Simulation summary

SmC3O6H3 (#160), neutral Li_i, 26-atom cell, from the pure elements by DFT-PBEsol → defect formation energy -1.98 eV
ScZr2Zn5 (100) (#139), 4.4 Å film by DFT (r2SCAN) → workfunction 4.00 eV
iron disilicide (#136) by TPSSh → V/N 14.3 Å³ per atom; vs observed: FeSi2 (P4/mmm): volume 12.88 Å³/atom (diffraction)
VWO5 (#85) by DFT-PBEsol → formation energy from the elements -2.22 eV per atom